Rh2AgGe (No. 123), ordering with P4/mmm symmetry, 33% of pairs unlike / HISS+SOC (remark: doubtful: it includes the strain energy of another functional's geometry) / energy relative to the Fm-3m order: -118.9 meV/atom
C16H28CuN2O2 (No. 15), -2.25% equibiaxial strain in (100) / r²SCAN+D3(BJ) / largest spin moment on one atom: 0.614 μB / energy relative to the unstrained cell: 0.227 meV/atom / mean in-plane stress, positive in tension: -0.356 GPa
Al6NP4As (P3m1) / HSE / computed band gap: 0.98 eV
Ba3In2O6 (No. 139), [100] axis strained uniaxially by -0.75% / PET-OMAD-S (machine-learned potential) / volume: 17.1 Å³/atom [lab value: unstrained Ba3In2O6 (I4/mmm): volume 17.33 Å³/atom (diffraction)]
Ge3SbO4F3 (No. 146), at the lattice parameters of Ge3PO4F3 / HSE / computed band gap: 3.53 eV
In5GaSb6 (No. 21) / HLE17 / computed band gap: 0.00 eV
C2N4O4S3 (No. 15), at a pressure of 4.5 GPa / LDA / electron effective mass: 1.76 m_e
1T-VSe2 (P-3m1) / r²SCAN+D3(BJ) / density of states within about 0.2 eV of the Fermi level: 0.514 states/eV per atom / mean Fermi velocity: 1.739 10⁵ m/s / spin polarisation near the Fermi level: 83.97 % / largest spin moment on one atom: 1.319 μB
TlPtPO6 (P312) / MACE-MPA-0 (machine-learned potential) (remark: without LO-TO splitting) / highest zone-center phonon: 647 cm-1
Cs6AgAuO2 (No. 187) / GGA-PBEsol / formation energy: -0.68 eV/atom
ScFe2Ga4 (No. 139), at a pressure of 2 GPa / GGA-PBEsol / volume: 13.9 Å³/atom
CoCuO4 (No. 65) / r²SCAN-L / density of states within about 0.2 eV of the Fermi level: 0.620 states/eV per atom / spin polarisation near the Fermi level: -31.86 % / largest spin moment on one atom: 0.920 μB
C4H5NO4S (No. 2), +3% equibiaxial strain in (001) / r²SCAN+rVV10 / energy relative to the unstrained cell: 1.172 meV/atom / mean in-plane stress, positive in tension: 0.608 GPa
Li2ReI6 (No. 162) / PBEsol+SOC (remark: not the ground state) / largest spin moment on one atom: 2.082 μB / largest orbital moment on one atom, in size: 0.069 μB
BaNb2O6 (No. 51), +1.6% biaxial strain parallel to (010), zero out-of-plane strain / HSE / computed band gap: 3.17 eV [lab value: unstrained BaNb2O6 (C2221): band gap 3.84 eV (powder, diffuse reflectance)]
Sc3As2Se (No. 194) / PET-OMat-S (machine-learned potential) / volume: 20.8 Å³/atom
CaAuAg3 (No. 107) / HSE12+SOC / density of states within about 0.2 eV of the Fermi level: 0.298 states/eV per atom
C5H12N2S (No. 14), at a pressure of 1 GPa / HSE06+D3(BJ) / volume: 8.2 Å³/atom [lab value: C5H12N2S (P21/c) at ambient pressure: volume 9.82 Å³/atom (293 K, diffraction)]
IrSb (No. 186) / r²SCAN+SOC / volume: 24.9 Å³/atom
Fe7Ni (No. 10) / MACE-MPA-0 (machine-learned potential) / lowest optical phonon at the zone centre (negative if imaginary): 88.92 cm⁻¹
Mo2Ru3 (P3m1), at 12 GPa / LDA / density of states within about 0.2 eV of the Fermi level: 0.870 states/eV per atom
V5Si (Cmmm), +1% biaxial strain in the (001) plane / r²SCAN / longest distance from Si to its first shell of neighbours: 3.090 Å / strain normal to the (001) plane: -1.111 %
ordered PbMnS0.5Te1.5 (No. 12), at the lattice parameters of Pb2Cd2STe3 / GGA-PBEsol / largest spin moment on one atom: 4.217 μB
InBi4Se7 (No. 164), +2% equibiaxial strain in (0001) / r²SCAN+D3(BJ) / strain normal to the (0001) plane: -2.498 %